Calculated properties

DFT (PBEsol) run on KLiNb2O6 [R32] finished: hole mass (harmonic mean over directions) = 2.046 m_e
PET-MAD-S 1.6 (machine-learned potential) run on Ti2NbCo9 [Cmmm], +2.4% uniaxial strain along [100] finished: volume = 11 Å³ per atom
DFT (PBE) run on CaMn3Te4 [P-3m1] (remark: not the ground state) finished: theoretical band gap = 0.0 eV
revTPSS run on Sn2GeSiO8 [I-4], +1.6% biaxial strain in the (110) plane, other dimensions held finished: mean electron mass = 0.19 electron masses
r²SCAN+D3(BJ)-ATM+SOC run on wurtzite AlSb [P63mc] finished: theoretical smallest direct gap = 1.219 eV [experiment: AlSb (zincblende, F-43m): smallest direct gap 2.22 eV]
DFT (PBE) run on wurtzite SiGe [P63mc] finished: volume = 22 Å³ per atom
PET-OMat-S (machine-learned potential) run on WGe [P-6m2] (remark: without LO-TO splitting) finished: top optical phonon = 278 cm⁻¹
DFT-LDA run on eta′-Cu6Sn5, -1% biaxial strain in the (001) plane finished: theoretical band gap = 0.0 eV [experiment: unstrained Cu6Sn5 (C2/c): band gap 0 eV (metallic, no gap)]